DFT results

Compound	Space group	Theory	Atomic fraction lost to dissolution or gas evolution at pH 0 and 0 V (excluding O and H) [%]	Volume of oxygen-bearing solid decomposition products relative to the original volume at 0 V and pH 0	Pourbaix decomposition energy at pH 0 and 0 V [eV atom⁻¹]
CuMo6S8 Chevrel phase	-	a Pourbaix diagram (r²SCAN, with tabulated energies of ions and oxides)	20	0.0	0.25
NiTeSe	C2/m	a Pourbaix diagram (r²SCAN, with tabulated energies of ions and oxides)	67	0.0	0.17